DFT results

Calculations on Na2Zn2CSe (No. 99) (under uniaxial strain of -1.5% in the [110] direction) with GGA-PBEsol (remark: doubtful) yield a hole conductivity effective mass (directional harmonic mean) of 0.763 m_e.

Calculations on Na4SnO3 (Cc) (-1.6% biaxial strain in the (100) plane) with PBEsol+D3(BJ) yield a hole conductivity effective mass (directional harmonic mean) of 2.146 m_e, an E_strained − E_unstrained of 1.961 meV/atom and an average in-plane normal stress (+ tensile, − compressive) of -1.362 GPa.

Calculations on PZT 50/50 (No. 107) with SCAN yield a hole conductivity effective mass (directional harmonic mean) of 0.520 m_e.

With GGA-PBEsol, we obtain for BaCdSbF (No. 129) (remark: doubtful: the gap is so narrow that the bands may be inverted) a hole conductivity effective mass (directional harmonic mean) of 0.304 m_e.

With PBE+D3(BJ), we obtain for lanthanum oxyiodide (No. 129) a hole conductivity effective mass (directional harmonic mean) of 0.670 m_e.

Calculations on BaSrZr2O6 (No. 160) with GGA-PBE (remark: doubtful) yield a hole conductivity effective mass (directional harmonic mean) of 1.252 m_e.

Calculations on YLuTa2O8 (C2) (-1.2% biaxial strain in the (001) plane) with r²SCAN yield a hole conductivity effective mass (directional harmonic mean) of 1.836 m_e, an E_strained − E_unstrained of 3.281 meV/atom and an average in-plane normal stress (+ tensile, − compressive) of -3.293 GPa.

With GGA-PBE, we obtain for InGaAlP3 (No. 156) (shear strain of +1.2% between the [1-100] and [0001] directions) a hole conductivity effective mass (directional harmonic mean) of 0.243 m_e, an E_strained − E_unstrained of 0.370 meV/atom and a stress in shear of 0.438 GPa.

Calculations on SnC2O6 (No. 21) with DFT-LDA (remark: doubtful) yield a hole conductivity effective mass (directional harmonic mean) of 1.816 m_e.

Calculations on Na2Li3F5 (I4/mmm) (-3% biaxial strain in the (001) plane) with GGA-PBE (remark: doubtful) yield a hole conductivity effective mass (directional harmonic mean) of 3.213 m_e.

With RPBE+D3, we obtain for In5AlP6 (No. 156) a hole conductivity effective mass (directional harmonic mean) of 0.173 m_e.

With GGA-PBEsol, we obtain for Zr3SiO8 (Immm) (on the lattice of Sn3SiO8) a hole conductivity effective mass (directional harmonic mean) of 1.673 m_e.

With GGA-PBE, we obtain for Y4MgZnSe8 (No. 216) (external pressure of 0.5 GPa) a hole conductivity effective mass (directional harmonic mean) of 0.408 m_e.

In experiments on WSe2 (1H monolayer, P63/mmc), the hole mass is 0.4 m_e (monolayer, doped, scanning SET compressibility). With GLLB-SC, we obtain for 2H-tungsten diselenide (biaxial ε_∥ = +0.5%, (0001) plane) a hole conductivity effective mass (directional harmonic mean) of 0.829 m_e.

Calculations on yttrium orthoaluminate (No. 8) with SCAN (remark: doubtful) yield a hole conductivity effective mass (directional harmonic mean) of 2.801 m_e.

Calculations on Ga3Al3As5Sb (No. 8) with r²SCAN yield a hole conductivity effective mass (directional harmonic mean) of 0.194 m_e.

With GGA-PBEsol, we obtain for InSc2N3 (No. 156) a hole conductivity effective mass (directional harmonic mean) of 0.666 m_e.

Calculations on CSiO4 (No. 65) with revPBE (remark: doubtful) yield a hole conductivity effective mass (directional harmonic mean) of 2.404 m_e.

With r²SCAN, we obtain for HfZr3O8 (No. 12) (external pressure of 8 GPa) (remark: doubtful) a hole conductivity effective mass (directional harmonic mean) of 0.703 m_e.

Calculations on Se5S (No. 1) with GLLB-SC (remark: doubtful) yield a hole conductivity effective mass (directional harmonic mean) of 0.445 m_e.

Calculations on Li2NbBiO6 (R3) with r²SCAN yield a hole conductivity effective mass (directional harmonic mean) of 2.074 m_e.

With rVV10+U, we obtain for Hf3TiO8 (No. 121) a hole conductivity effective mass (directional harmonic mean) of 1.666 m_e.

Calculations on InAl2Sb2As (No. 44) with GGA-PBEsol yield a hole conductivity effective mass (directional harmonic mean) of 0.119 m_e.

With optB88-vdW, we obtain for SnZnO2 (No. 99) (remark: doubtful) a hole conductivity effective mass (directional harmonic mean) of 1.119 m_e.